Task: estimate the BEEF-vdW result for SrCaSb (I4/mmm) (at p = 6 GPa) (remark: without LO-TO splitting).
Answer: highest zone-center phonon frequency 234 cm⁻¹

Q: What does SevenNet-0 (machine-learned potential) give for Hf4InGaN2 (P-6m2) (remark: without LO-TO splitting)?
A: The highest zone-center phonon frequency is 440 cm⁻¹.

Task: estimate the HSE06 hybrid DFT result for CdZn3S3Te (P3m1) (under uniaxial strain of +1.5% in the [1-100] direction) (remark: without LO-TO splitting).
Answer: highest zone-center phonon frequency 330 cm⁻¹

Q: What does DFT (PBEsol) give for SrBiAsO6 (P312) (remark: without LO-TO splitting)?
A: The highest zone-center phonon frequency is 638 cm⁻¹.

Task: estimate the r2SCAN meta-GGA result for KAlSnO4 (I-4) (remark: without LO-TO splitting).
Answer: highest zone-center phonon frequency 845 cm⁻¹

Q: What does MACE-MPA-0 (machine-learned potential) give for MgRuGa (Pmmm) ((100) plane strained biaxially by +2.4%) (remark: without LO-TO splitting)?
A: The highest zone-center phonon frequency is 244 cm⁻¹.

Task: estimate the LDA+SOC result for Mg3BiClI2 (Pm) (remark: without LO-TO splitting).
Answer: highest zone-center phonon frequency 292 cm⁻¹

Q: What does DFT (PBEsol) give for CsZnSb (R3m) (remark: without LO-TO splitting)?
A: The highest zone-center phonon frequency is 199 cm⁻¹.

Experiment gives unstrained CN (Pbca) a highest zone-centre phonon of 2340 cm⁻¹ (20 K, Raman spectroscopy).
Task: estimate the DFT (PBEsol) result for CN (Pnnm) (under uniaxial strain of -0.5% in the [010] direction) (remark: without LO-TO splitting).
Answer: highest zone-center phonon frequency 1332 cm⁻¹

Task: estimate the DFT (PBEsol) result for TiCu4Al3 (I4/mmm) (remark: without LO-TO splitting).
Answer: highest zone-center phonon frequency 335 cm⁻¹

Task: estimate the DFT (PBEsol) result for Li3AlP2 (Ibam) (remark: without LO-TO splitting).
Answer: highest zone-center phonon frequency 515 cm⁻¹

Task: estimate the r2SCAN meta-GGA result for TiRhAs (F-43m) (remark: without LO-TO splitting).
Answer: highest zone-center phonon frequency 255 cm⁻¹

Task: estimate the DFT (PBEsol) result for tetragonal perovskite SrHfO3 (+3% biaxial (001) strain at constant perpendicular cell length) (remark: without LO-TO splitting).
Answer: highest zone-center phonon frequency 779 cm⁻¹

Q: What does DFT (PBEsol) give for Pb2Hg4Se3S3 (P1) (+3% biaxial strain in the (001) plane) (remark: without LO-TO splitting)?
A: The highest zone-center phonon frequency is 266 cm⁻¹.

Task: estimate the r2SCAN meta-GGA result for Si3C2 (Cm) ((001) plane strained biaxially by +0.8%) (remark: without LO-TO splitting).
Answer: highest zone-center phonon frequency 930 cm⁻¹

Q: What does HSE06 hybrid DFT give for Na2AcYS4 (P2/m) (at p = 3 GPa) (remark: without LO-TO splitting)?
A: The highest zone-center phonon frequency is 290 cm⁻¹.

Task: estimate the SevenNet-l3i5 (machine-learned potential) result for D03 Mn3Ga (Fm-3m) (remark: not the ground state; without LO-TO splitting).
Answer: highest zone-center phonon frequency 242 cm⁻¹

Q: What does SevenNet-0 (machine-learned potential) give for HfPd2P2 (P-3m1) (remark: without LO-TO splitting)?
A: The highest zone-center phonon frequency is 287 cm⁻¹.

Task: estimate the DFT (PBEsol) result for Sc7GaN8 (P4/mmm) (remark: without LO-TO splitting).
Answer: highest zone-center phonon frequency 688 cm⁻¹

Experiment gives NiSi (Pnma) a highest zone-centre phonon of 398 cm⁻¹ (film, Raman scattering at room temperature).
Task: estimate the HSEsol+SOC result for NiSi (P4/nmm) (with the lattice vectors of PdSi) (remark: without LO-TO splitting).
Answer: highest zone-center phonon frequency 295 cm⁻¹

Task: estimate the HSE06 hybrid DFT result for TiPt2Cu (I4/mmm) (remark: without LO-TO splitting).
Answer: highest zone-center phonon frequency 243 cm⁻¹

Q: What does rVV10 give for VSTe (P-6m2) (remark: without LO-TO splitting)?
A: The highest zone-center phonon frequency is 352 cm⁻¹.

Measurements on Sr2MgWO6 (I4/m) find a highest zone-centre phonon of 857 cm⁻¹ (powder, Raman).
Q: What does DFT (PBEsol) give for Sr2MgWO6 (P-1) (remark: without LO-TO splitting)?
A: The highest zone-center phonon frequency is 836 cm⁻¹.

Task: estimate the DFT (PBEsol) result for Hf2BSe (R3m) (remark: without LO-TO splitting).
Answer: highest zone-center phonon frequency 573 cm⁻¹

Task: estimate the HSE12 result for Cs2WO4 (I-42m) (remark: without LO-TO splitting).
Answer: highest zone-center phonon frequency 967 cm⁻¹

Task: estimate the DFT (PBEsol) result for Cd5SnS5Te (P3m1) (remark: without LO-TO splitting).
Answer: highest zone-center phonon frequency 247 cm⁻¹

Task: estimate the MACE-MPA-0 (machine-learned potential) result for SrAu2AgZn2 (P-3m1) (remark: without LO-TO splitting).
Answer: highest zone-center phonon frequency 148 cm⁻¹

Q: What does SevenNet-0 (machine-learned potential) give for FeMn4 (I4/m) (with the lattice vectors of FeNi4) (remark: without LO-TO splitting)?
A: The highest zone-center phonon frequency is 257 cm⁻¹.

Task: estimate the DFT (PBEsol) result for In4N3As (P3m1) (remark: doubtful: the k-mesh, or the interpolation on it, may be too coarse; without LO-TO splitting).
Answer: highest zone-center phonon frequency 530 cm⁻¹

Task: estimate the DFT (PBEsol) result for TiV2CN2 (P3m1) (remark: without LO-TO splitting).
Answer: highest zone-center phonon frequency 702 cm⁻¹

Q: What does r2SCAN meta-GGA give for NbWSiC3 (P3m1) (remark: without LO-TO splitting)?
A: The highest zone-center phonon frequency is 751 cm⁻¹.

Task: estimate the r2SCAN meta-GGA result for TaNb3AsBi3 (Pmm2) (under uniaxial strain of -2.4% in the [010] direction) (remark: without LO-TO splitting).
Answer: highest zone-center phonon frequency 235 cm⁻¹